Simulation summary

Q: What does PET-MAD-S 1.6 (machine-learned potential) give for MgCd₂STe₂ [#156]?
A: The lowest optical-branch frequency at the BZ center (negative for an imaginary mode) is 27.42 cm-1.

Task: estimate the SCAN result for PbS2 [Pnnm].
Answer: volume per atom 27.8 Å³/atom

Q: What does r²SCAN give for Ga₇N₂P₂As₃ [#160] (+1.5% biaxial strain in the (0001) plane, other dimensions held)?
A: The average nearest-neighbor distance is 2.231 angstrom, the d_min(Ga–first shell) is 1.946 angstrom and the longest Ga bond length in the first coordination shell is 2.451 angstrom.

Task: estimate the rev-vdW-DF2 result for Y₂RhSi [#38] (remark: without LO-TO splitting).
Answer: highest phonon wavenumber at q = 0 (without LO–TO splitting) 304 cm-1

Task: estimate the SevenNet-l3i5 (machine-learned potential) result for Ta₃Nb₂Rh [#123].
Answer: formation energy from the elements -0.23 eV atom⁻¹

Task: estimate the GGA-PBEsol result for BeCdGe₂As₄ [#82] (remark: doubtful).
Answer: electron effective mass m* 0.20 m0

Task: estimate the GGA-PBEsol result for Rb₄K₂OTe₂ [#139].
Answer: bulk modulus K 13 GPa

Task: estimate the SOGGA11-X result for MgV₂S₆ [#12] (-1.5% biaxial strain in the (001) plane).
Answer: calculated minimum direct band gap 3.315 eV

Q: What does LMBJ give for ZrGeO₄ [#65] (+0.8% biaxial strain in the (010) plane)?
A: The calculated minimum direct band gap is 3.007 eV.

Q: What does r²SCAN give for Cu₂AuSn₂ [#156] (at 3 GPa)?
A: The lowest optical-branch frequency at the BZ center (negative for an imaginary mode) is 42.88 cm-1.

Task: estimate the GGA-PBEsol result for CoAg₃C₆P₆ [#162] (remark: without LO-TO splitting).
Answer: highest phonon wavenumber at q = 0 (without LO–TO splitting) 1302 cm-1

Task: estimate the GGA-PBEsol result for LiZr3 [Pmmn].
Answer: lowest optical-branch frequency at the BZ center (negative for an imaginary mode) 43.85 cm-1

Task: estimate the HSE06+D3(BJ) result for PdNiTe₄ [#10].
Answer: electronic DOS in a window of about ±0.2 eV centered on the Fermi energy 0.355 states/eV per atom, Voigt–Reuss–Hill shear modulus 39.50 GPa, Hill Young's modulus EH 101.4 GPa, ν_VRH 0.284, longitudinal wave velocity of the polycrystalline aggregate 3.916 km s⁻¹ and vt (polycrystal) 2.151 km s⁻¹

Q: What does GGA-PBEsol give for VRuCoSi₃ [#160] (+2% biaxial strain in the (0001) plane, other dimensions held)?
A: The lowest optical-branch frequency at the BZ center (negative for an imaginary mode) is 138.8 cm-1.

Q: What does LDA give for TiIrBi [F-43m]?
A: The C44 is 48.17 GPa, the ν_VRH is 0.360, the longitudinal wave velocity of the polycrystalline aggregate is 4.254 km s⁻¹, the vt (polycrystal) is 1.990 km s⁻¹ and the Debye temperature derived from elastic moduli is 246.5 K.

Q: What does GGA-PBEsol give for CaLaRhNi [Amm2]?
A: The lowest optical-branch frequency at the BZ center (negative for an imaginary mode) is 83.64 cm-1.

Experimentally, ZnS (phase not stated) has a refractive index of 2.35 (nominal, over 0.4-20 um). Experimentally, ZnS (wurtzite, P63mc) has a size of the birefringence of 0.02. Experimentally, ZnS (zincblende, F-43m) has an electronic permittivity of 5.
Task: estimate the r2SCAN+D4 result for 9R-ZnS.
Answer: lowest optical-branch frequency at the BZ center (negative for an imaginary mode) 65.38 cm-1, direction-averaged optical dielectric constant 5.403, directionally averaged long-wavelength refractive index 2.324 and birefringence n∥ − n⊥ relative to the optic axis 0.015

Q: What does r2SCAN+D3(BJ) give for PoS₂ [#2]?
A: The length of lattice vector a is 3.908 angstrom, the lattice constant b is 4.565 angstrom, the c is 5.024 angstrom, the D_calc is 5.596 g/cm³, the average nearest-neighbor distance is 2.319 angstrom and the nearest-neighbor distance averaged over S atoms is 2.089 angstrom.

Task: estimate the PET-OMat-S (machine-learned potential) result for SrZr₂Pt₂ [#139].
Answer: C44 30.81 GPa, ν_VRH 0.328, longitudinal wave velocity of the polycrystalline aggregate 3.930 km s⁻¹, vt (polycrystal) 1.988 km s⁻¹ and Debye temperature derived from elastic moduli 229.2 K

In experiments on unstrained VSi2 (P6422), the volume is 12.82 Å³/atom (diffraction).
Q: What does CHGNet 0.3.0 (machine-learned potential) give for C40 VSi₂ [#180] (+2.4% uniaxial strain along [11-20])?
A: The volume per atom is 12.8 Å³/atom.

Q: What does r2SCAN+D3(BJ) give for YHBrI [#186] (at 2 GPa) (remark: without LO-TO splitting)?
A: The highest phonon wavenumber at q = 0 (without LO–TO splitting) is 1067 cm-1.

Task: estimate the r²SCAN result for Y₂InAl [#38].
Answer: bulk resistivity at room temperature 51.0 μΩ cm

Q: What does rVV10 give for rocksalt LaO (-3% biaxial strain in the (001) plane)?
A: The electronic DOS in a window of about ±0.2 eV centered on the Fermi energy is 0.517 states/eV per atom, the ⟨vF⟩ is 6.793 10⁵ m/s, the elastic strain energy is 31.29 meV atom⁻¹ and the average in-plane normal stress (+ tensile, − compressive) is -10.14 GPa.

Task: estimate the PBEsol+D3(BJ) result for NaLiH₂S₂ [#5].
Answer: electron effective mass m* 0.44 m0